Simulation summary

| Formula | experiment | Functional | Remark | ω_max(Γ) [cm^-1] |
|---|---|---|---|---|
| xenotime yttrium(III) phosphate | highest zone-centre phonon = 1058 cm⁻¹ (Raman) | DFT-r2SCAN | without LO-TO splitting | 1057 |
| β-dipotassium sulfate | highest zone-centre phonon = 1146 cm⁻¹ (powder, Raman) | PET-MAD, harmonic, on a structure that the potential relaxed and DFT didn't | without LO-TO splitting | 1143 |